Calculated properties

PET-OMat-S (machine-learned potential) predicts that rhombohedral Co<sub>3</sub>Ge<sub>2</sub>Se<sub>2</sub> [R-3m] has a mean atomic volume of 15.1 Å³/atom. r2SCAN predicts that CuPt-ordered In2AsSb [R3m] has a mean atomic volume of 31.8 Å³/atom. MACE-MPA-0 (machine-learned potential) predicts that trigonal NiAuSn<sub>2</sub> [P-3m1] has a mean atomic volume of 20.4 Å³/atom. When Mn2TiO4 (Fd-3m) is measured, the volume is 11.67 Å³/atom (diffraction). rigid-ion Morse (force field) gives manganese orthotitanate spinel [Fd-3m] (remark: not the ground state) a mean atomic volume of 11.8 Å³/atom. PBE+D3(BJ) predicts that rhombohedral MnBi<sub>2</sub>Se<sub>2</sub>Te<sub>2</sub> [R-3m] has a mean atomic volume of 27.9 Å³/atom. PBEsol gives YTeF [R-3m] a mean atomic volume of 23.6 Å³/atom. PBEsol gives rhombohedral ordered Na<sub>0.5</sub>Li<sub>0.5</sub>Ta<sub>0.5</sub>Nb<sub>0.5</sub>O<sub>3</sub> [R3] a mean atomic volume of 11.3 Å³/atom. PBE+D3(BJ) gives SnZrS4 [P2/m] a mean atomic volume of 22.3 Å³/atom. PBE gives tetragonal Ga<sub>3</sub>As<sub>2</sub>Bi [I-4m2] a mean atomic volume of 26.8 Å³/atom. PBE gives monoclinic Ga<sub>5</sub>AlP<sub>6</sub> [Cm] a mean atomic volume of 20.9 Å³/atom. SevenNet-0 (machine-learned potential) gives tetragonal AgCuSn [I4/mmm] a mean atomic volume of 19.0 Å³/atom. PBE+D3(BJ) gives monoclinic ordered BiSbS<sub>0.5</sub>Te<sub>2</sub>Se<sub>0.5</sub> [Cm] a mean atomic volume of 30.1 Å³/atom.